Calculated properties

formula	symmetry	case	method	atomic volume [Å^3/atom]	experiment
LaIrGe3	I4mm, no. 107	P = 6 GPa	PBE	19.3	-
TiSnS4	Imma, no. 74	-	MACE-MPA-0 (machine-learned potential)	22.2	-
In3Ga2N5	Cm, no. 8	under uniaxial strain of +1.5% in the [010] direction	PET-OMat-S (machine-learned potential)	14.3	-
LaPd2Sb2	P4/nmm	-	PBE	23.3	-
silicon(IV) oxide	I41/amd, no. 141	+4.5% equibiaxial strain in (100)	revPBE	9.5	unstrained SiO2 (P3221): volume 12.54 Å³/atom (diffraction)
copper(II) sulphide	P42/mmc, no. 131	P = 10 GPa	PET-MAD-S 1.6 (machine-learned potential)	15.9	CuS (P63/mmc) at ambient pressure: volume 17.01 Å³/atom (diffraction)
cubic tungsten monocarbide	-	-	LDA	10.1	WC (P-6m2): volume 10.38 Å³/atom (diffraction)
TlCdLaMoO6	F-43m, no. 216	-	PBE	14.3	-